First-principles data

[vdW-DF3-opt2] orthorhombic ZnSiSbP [I212121], constrained to the ZnSiSbAs lattice: theoretical VBM–CBM gap = 0.3 eV
[GGA-PBEsol] La2MoO6 [I-42m], at 6 GPa: theoretical VBM–CBM gap = 3.5 eV; vs measured: La2MoO6 (I-42m) at ambient pressure: band gap 3.65 eV (powder, absorption edge from reflection spectrum)
[HSE06] monoclinic K2AuLiTe2 [C2/m]: theoretical VBM–CBM gap = 2.3 eV
[LAK] tetragonal La2Cu3ZnSn4 [P-4m2], (001) in-plane biaxial strain of +1.5%: theoretical VBM–CBM gap = 0.0 eV
[HSE06+D3(BJ)] CCl2F3I [Cmce], +2.4% uniaxial strain along [001], other dimensions held: theoretical VBM–CBM gap = 3.3 eV
[LDA] cubic triiron aluminide (Fe3Al) [Fm-3m], under uniaxial strain of -3.6% in the [111] direction: theoretical VBM–CBM gap = 0.0 eV; vs measured: unstrained Fe3Al (Fm-3m): band gap 0 eV (metallic, no gap)
[GW (G₀W₀@r2SCAN)] hexagonal Ga4SbAs3 [P63mc]: theoretical VBM–CBM gap = 1.0 eV; vs measured: GaAs0.75Sb0.25 (alloy, F-43m): band gap 1.08 eV (film, 300 K, photoemission)
[GGA-PBEsol] orthorhombic silver(III) oxide (Ag2O3) [Fdd2], +2% (100) biaxial strain, out-of-plane dimension fixed: theoretical VBM–CBM gap = 0.4 eV
[HSE06] Al5PSb4 [I-4], at 3 GPa: theoretical VBM–CBM gap = 1.7 eV
[HSE06] ZrNiGe4 [P4/mmm]: theoretical VBM–CBM gap = 0.0 eV
[B3LYP] rutile hafnium oxide: theoretical VBM–CBM gap = 5.9 eV; vs measured: HfO2 (P21/c): band gap 5.9 eV
[rev-vdW-DF2] monoclinic WMoSSe3 [Pm], under uniaxial strain of -0.8% in the [010] direction: theoretical VBM–CBM gap = 0.8 eV
[GGA-PBEsol] Zr6N [P-31m], +1% uniaxial strain along [11-20], other dimensions held: theoretical VBM–CBM gap = 0.0 eV
[GGA-PBEsol] WNi2 [Cmcm], -1% biaxial strain in the (001) plane: theoretical VBM–CBM gap = 0.0 eV
[HSE06] orthorhombic SrCaZnP2 [Cmc21]: theoretical VBM–CBM gap = 1.6 eV
[HISS+SOC] hexagonal La3RhPd2Ga3 [P-62m]: theoretical VBM–CBM gap = 0.0 eV